rocksalt YBi (Fm-3m, No. 225)
functional: r²SCAN
average volume per atom: 31.6 Å³/atom

O3I (P-1)
functional: PBE+D3(BJ)
average volume per atom: 14.0 Å³/atom

CrSi2-type TaGe2
functional: vdW-DF-cx
average volume per atom: 16.2 Å³/atom
experimental value: volume = 15.79 Å³/atom (diffraction)

GeSiC2 (P3m1)
functional: GFN1-xTB (tight binding)
average volume per atom: 11.8 Å³/atom

SnSiGe2 (P-4m2)
functional: PBEsol
average volume per atom: 24.7 Å³/atom

Al8P7Sb (Cm, No. 8)
functional: SevenNet-0 (machine-learned potential)
average volume per atom: 21.7 Å³/atom

zirconium nitride Zr2N (P4_2/mnm, No. 136)
functional: MACE-MPA-0 (machine-learned potential)
average volume per atom: 16.3 Å³/atom

Sr3CdGe4Si (Cm, No. 8)
functional: PET-MAD-S 1.6 (machine-learned potential)
average volume per atom: 25.0 Å³/atom

tin germanide SnGe (Pmma, No. 51)
functional: PBE
average volume per atom: 30.0 Å³/atom

Cu2NI (C2, No. 5)
functional: PET-OMAD-S (machine-learned potential)
average volume per atom: 19.3 Å³/atom

δ-WN
functional: SevenNet-l3i5 (machine-learned potential)
average volume per atom: 10.4 Å³/atom
experimental value: volume = 10.23 Å³/atom (diffraction)

trigonal Te
functional: r2SCAN+D3(BJ)
average volume per atom: 34.5 Å³/atom
experimental value: volume = 33.94 Å³/atom (diffraction)